DFT results

PET-OMat-S (machine-learned potential) gives rutile NiF2 (No. 136) a cell volume per atom of 11.5 Å³/atom. When NiF2 (P42/mnm) is measured, the volume is 11.11 Å³/atom (diffraction).
PET-MAD-S 1.6 (machine-learned potential) gives Ba3WSe6 (Fm-3m) a cell volume per atom of 32.8 Å³/atom.
SevenNet-l3i5+D3(BJ) (machine-learned potential) predicts that 2H-PbI2 has a cell volume per atom of 42.0 Å³/atom. As measured, it has a volume of 41.79 Å³/atom (diffraction).
MACE-MPA-0 (machine-learned potential) predicts that Hg5S4Te (No. 119) ((100) biaxial strain, ε = +2%) has a cell volume per atom of 29.6 Å³/atom.
r2SCAN gives AlN (aluminum nitride) (No. 225) ((111) biaxial strain, ε = -2%) a cell volume per atom of 7.9 Å³/atom. Experimentally, unstrained AlN (P63mc) has a volume of 10.43 Å³/atom (diffraction).
WC predicts that InN (indium nitride) ((11-20) biaxial strain, ε = -3.6%) has a cell volume per atom of 14.9 Å³/atom. Experiment gives unstrained InN (P63mc) a volume of 15.39 Å³/atom (diffraction).
PBEsol gives Pd3Co2NiSi3 (palladium cobalt nickel silicide) (No. 6) a cell volume per atom of 12.4 Å³/atom.
rigid-ion Morse (force field) predicts that SrFe2ZrO6 (strontium iron zirconium oxide) (No. 44) ((001) biaxial strain, ε = +0.5%) has a cell volume per atom of 11.6 Å³/atom.
PBEsol predicts that SiTeO4 (No. 65) has a cell volume per atom of 11.0 Å³/atom.
r2SCAN gives Ga3NAs2 (No. 119) a cell volume per atom of 18.4 Å³/atom.
PBE gives Ga4PSb3 (No. 25) a cell volume per atom of 27.5 Å³/atom.
PET-OMat-S (machine-learned potential) predicts that LaLuAl2O6 (P4/mmm) has a cell volume per atom of 10.5 Å³/atom.
r2SCAN predicts that SnPbGe2 (Pmn21) (-3% biaxial strain in the (001) plane) has a cell volume per atom of 29.3 Å³/atom.
PBE+U predicts that Ni2InSb3O8 (No. 40) has a cell volume per atom of 15.8 Å³/atom.
optB88-vdW gives CsCl-type RuSi (Pm-3m) a cell volume per atom of 12.9 Å³/atom.
r2SCAN predicts that TaAs (tantalum arsenide) (No. 186) has a cell volume per atom of 20.8 Å³/atom.